According to DFT-PBEsol, ordered Ge₁.₅Si₁.₅N₄ (space group P6̄) has a volume per atom of 11.4 Å³ per atom. According to PET-OMat-S (machine-learned potential), manganous pyrophosphate (space group P2₁/c) has a volume per atom of 11.9 Å³ per atom. In the lab, Mn2P2O7 (C2/m) shows a volume of 11.45 Å³/atom (diffraction). According to DFT (LDA), cubic perovskite cesium lead trichloride has a volume per atom of 33.3 Å³ per atom. Experimentally, it has a volume of 35.22 Å³/atom (diffraction). According to DFT-r2SCAN, the gallium selenide GaSe₂ (space group P1) has a volume per atom of 26.0 Å³ per atom. At the r²SCAN+rVV10 level, the zirconium tin selenide ZrSnSe₄ (space group Imm2) shows a volume per atom of 26.6 Å³ per atom. At the DFT-r2SCAN level, the Ti-Nb-Mo-Al compound TiNbMoAl₂ (space group P1̄) shows a volume per atom of 16.1 Å³ per atom. At the non-SCC DFTB (tight binding) level, moganite (SiO2) (space group C2/c) (-0.8% biaxial strain in the (010) plane) shows a volume per atom of 12.3 Å³ per atom. In experiments on unstrained SiO2 (C2/c), the volume is 12.67 Å³/atom (298 K, diffraction). According to DFT-PBEsol, the Sr-Ag-Al compound Sr₂AgAl (space group P2₁/m) has a volume per atom of 31.6 Å³ per atom. According to MACE-MPA-0 (machine-learned potential), VWAl (space group P3m1) has a volume per atom of 14.7 Å³ per atom. At the sX-LDA level, ScTa3 (space group Fm-3m) shows a volume per atom of 18.1 Å³ per atom. At the DFT-r2SCAN level, the magnesium zirconium tantalum nitride Mg₂ZrTaN₄ (space group Cmmm) shows a volume per atom of 10.7 Å³ per atom. According to DFT-HSE06, Ti₃C₂As (space group P6₃/mmc) (-3% equibiaxial strain in (101̄0)) has a volume per atom of 11.6 Å³ per atom. At the rVV10 level, C8H6S2 (space group P21/c) shows a volume per atom of 11.4 Å³ per atom. In the lab, C8H6S2 (P21/c) shows a volume of 11.96 Å³/atom (173 K, diffraction). At the DFT (LDA) level, cubic zinc(II) selenide shows a volume per atom of 21.8 Å³ per atom. In experiments on ZnSe (F-43m), the volume is 22.76 Å³/atom (diffraction). At the EAM (force field) level, the Co-Ni-Cu compound CoNi₄Cu₃ (space group P2/m) (-1% equibiaxial strain in (001)) shows a volume per atom of 11.1 Å³ per atom. At the DFT-r2SCAN level, the beryllium copper gallium telluride BeCuGaTe₃ (space group Cc) shows a volume per atom of 25.7 Å³ per atom. According to rev-vdW-DF2, cyclodecasulfur (S) (space group C2/c) has a volume per atom of 25.0 Å³ per atom. As measured, S (Fddd) has a volume of 26.15 Å³/atom (293 K, diffraction). At the DFT-r2SCAN level, NaLaCu2I6 (space group R-3) shows a volume per atom of 38.7 Å³ per atom. According to r²SCAN+rVV10, N-niobia (+3% equibiaxial strain in (100)) has a volume per atom of 14.5 Å³ per atom. Experiment gives unstrained Nb2O5 (C2/c) a volume of 11.91 Å³/atom (diffraction). At the MS-PBEl level, SrHOCl (space group P63mc) (+0.75% biaxial strain in the (11-20) plane) shows a volume per atom of 19.8 Å³ per atom. According to DFT-r2SCAN, the Nb-In compound Nb₂In (space group I4/mmm) has a volume per atom of 19.4 Å³ per atom. According to DFT-r2SCAN, Lu5BiS4 (space group Immm) has a volume per atom of 21.4 Å³ per atom. According to DFT-PBEsol, the cesium scandium manganese iodide CsScMnI₆ (space group P312) has a volume per atom of 45.0 Å³ per atom. At the MACE-MPA-0 (machine-learned potential) level, the lead silicide PbSi₅ (space group Fmm2) shows a volume per atom of 25.0 Å³ per atom. At the DFT-PBEsol level, WNb₂Ge₂Si₄ (space group C2/m) shows a volume per atom of 14.6 Å³ per atom. At the PET-MAD-S 1.6 (machine-learned potential) level, AsSbSeTe₂ (space group C2) (at 4 GPa) shows a volume per atom of 27.3 Å³ per atom. At the r²SCAN+D3(BJ) level, C₄H₈N₁₀O₈ (space group P1̄) (at 1 GPa) shows a volume per atom of 9.0 Å³ per atom. As measured, C4H8N10O8 (P-1) at ambient pressure has a volume of 9.79 Å³/atom (296 K, diffraction). According to DFT-r2SCAN, SnPb₂STe₂ (space group C2/c) has a volume per atom of 31.3 Å³ per atom. At the DFT-PBEsol level, the Ta-Nb-Pd compound Ta₈Nb₂Pd (space group C2/m) ([010] axis strained uniaxially by +1.6%) shows a volume per atom of 17.4 Å³ per atom. According to DFT-PBEsol, WCu3Ni4 (space group I4/mmm) has a volume per atom of 11.4 Å³ per atom. At the HSE12s level, the Cr-Pd-Pt compound Cr₂Pd₃Pt₅ (space group Pm) (spins antiparallel between neighbouring (001) planes) (remark: doubtful) shows a volume per atom of 15.1 Å³ per atom. According to DFT-PBEsol, the Ti-Co compound TiCo (space group Pnma) has a volume per atom of 12.8 Å³ per atom.